{"formula": "Pb2Ti3O8", "sg": "#12", "xc": "DFT-HSE06", "theoretical lowest direct bandgap [eV]": 3.10}
{"formula": "PdAg7", "sg": "Fm-3m", "case": "(111) surface", "xc": "RPBE", "hydrogen adsorption energy calculated with the RPBE functional [eV]": -0.04}
{"formula": "La2HgTiO6", "sg": "P21/c", "xc": "DFT-HSE06", "theoretical lowest direct bandgap [eV]": 3.85, "theoretical electronic band gap E_g with SOC included [eV]": 3.48}
{"formula": "LaWN3", "sg": "#2", "case": "ISPIN = 1", "experimental value": "LaWN3 (R3c): smallest direct gap = 2.2 eV (powder)", "xc": "DFT-r2SCAN", "theoretical lowest direct bandgap [eV]": 2.16}
{"formula": "Na3GaO(O2)2", "sg": "#2", "xc": "DFT-r2SCAN", "density [g/cm^3]": 3.15, "energy above the lowest-energy combination of other phases [meV atom⁻¹]": 169, "cohesive energy of the solid [eV/atom]": 3.55}
{"formula": "Ti4Al2C3", "sg": "#164", "xc": "DFT-r2SCAN", "density [g/cm^3]": 4.09, "energy above the lowest-energy combination of other phases [meV atom⁻¹]": 53, "cohesive energy of the solid [eV/atom]": 6.19, "density of states at the Fermi energy [per eV per atom]": 0.37}
{"formula": "cubic NiP2(201) surface", "case": "ISPIN = 1", "xc": "DFT-r2SCAN", "surface formation energy [J/m^2]": 1.50}
{"formula": "Ni4Pt3(0001) surface", "sg": "#166", "xc": "DFT-r2SCAN", "surface formation energy [J/m^2]": 1.00}
{"formula": "Ca27HgC27Se8", "sg": "#187", "xc": "B3LYP", "net magnetic moment μ [Bohr magnetons per atom]": 0.00}
{"formula": "Sr7Sn10As12", "sg": "#12", "xc": "r2SCAN+rVV10", "modulus of elasticity in shear [GPa]": 33, "Young's modulus E [GPa]": 80}
{"formula": "Ra2P", "sg": "I-42d", "case": "(100) surface", "xc": "r2SCAN+D4", "surface formation energy [J/m^2]": 0.43}
{"formula": "Zn3OsW4O16", "sg": "P2/c", "xc": "r2SCAN+U", "density [g/cm^3]": 8.69}
{"formula": "KAgMo3O10", "sg": "#62", "xc": "r2SCAN+U", "ΔH_f [eV/atom]": -1.81}
{"formula": "Zn16PbGe8Si7As32", "sg": "#81", "xc": "r2SCANh", "theoretical band gap [eV]": 1.42}
{"formula": "Ba2Sr2ZrW3O6N6", "sg": "C2", "xc": "r2SCAN+rVV10", "ΔH_f [eV/atom]": -2.15}
{"formula": "Li2TlMgSbSe4", "sg": "#160", "xc": "r2SCAN+rVV10", "volume per atom [Å3/atom]": 23.9}
{"formula": "Pt5Cu3Zn", "sg": "#164", "xc": "DFT-r2SCAN", "modulus of elasticity in shear [GPa]": 76.5, "Young's modulus E [GPa]": 206}
{"formula": "K15In7Ir8O30", "sg": "P-1", "xc": "an optimally tuned hybrid (PBE-based)", "tuned fraction of short-range exact exchange [%]": 20.1, "spatial spread of the Wannier orbital on which the hybrid functional is tuned [Å²]": 3.74}
{"formula": "KAcTe2", "sg": "#166", "xc": "r2SCAN+rVV10", "bulk modulus [GPa]": 27}
{"formula": "GaGeAsO6", "sg": "P312", "case": "(0001) surface", "xc": "r2SCAN+rVV10", "semilocal ionization energy [eV]": 9.18, "depth of the conduction band minimum below the vacuum level in semilocal DFT [eV]": 6.55}
{"formula": "Hf5O9S", "sg": "#14", "xc": "DFT-r2SCAN", "bulk modulus [GPa]": 186}
{"formula": "Bi2MgO4", "sg": "#135", "xc": "DFT-r2SCAN", "density [g/cm^3]": 7.43, "energy above the lowest-energy combination of other phases [meV atom⁻¹]": 10, "cohesive energy of the solid [eV/atom]": 4.28}
{"formula": "Ti4W6O25", "sg": "#63", "xc": "r2SCAN+U", "bulk modulus [GPa]": 89}
{"formula": "As2O5", "sg": "#15", "experimental value": "As2O5 (phase not stated): density = 4.32 g/cm³ (amorphous powder)", "xc": "DFT-HSE06", "theoretical lowest direct bandgap [eV]": 3.96, "theoretical electronic band gap E_g with SOC included [eV]": 3.94, "density [g/cm^3]": 4.74, "energy above the lowest-energy combination of other phases [meV atom⁻¹]": 36}
{"formula": "PbMg16Hf15N32", "sg": "P-4m2", "xc": "DFT-r2SCAN", "density [g/cm^3]": 8.60, "energy above the lowest-energy combination of other phases [meV atom⁻¹]": 42, "cohesive energy of the solid [eV/atom]": 5.91}
{"formula": "Mo2TeI2", "sg": "Cmcm", "case": "(310) surface", "xc": "r2SCAN+rVV10", "surface formation energy [J/m^2]": 0.26}
{"formula": "ScMo2As2S2", "sg": "#194", "case": "ISPIN = 1", "xc": "DFT-r2SCAN", "theoretical band gap [eV]": 0.00}
{"formula": "Ni2GaSn2", "sg": "#164", "xc": "DFT-r2SCAN", "density [g/cm^3]": 8.41, "cohesive energy of the solid [eV/atom]": 3.84, "density of states at the Fermi energy [per eV per atom]": 0.535}
{"formula": "BaMg5Ge3", "sg": "#63", "xc": "DFT-r2SCAN", "density [g/cm^3]": 3.73, "energy above the lowest-energy combination of other phases [meV atom⁻¹]": 38, "cohesive energy of the solid [eV/atom]": 2.89, "density of states at the Fermi energy [per eV per atom]": 0.02}
{"formula": "K2Li3MnO4", "sg": "#142", "xc": "r2SCAN+U", "volume per atom [Å3/atom]": 13.5}
{"formula": "fluorite CdF2", "xc": "r2SCAN+rVV10", "net magnetic moment μ [Bohr magnetons per atom]": 0.00}
{"formula": "LiY8Cu3P4O8", "sg": "P-3m1", "xc": "the study of doping limits (r2SCAN, against HSE06's band edges)", "E_CBM − E_pin for n-type doping [eV]": 1.45, "p-type doping limit above the VBM [eV]": -1.03}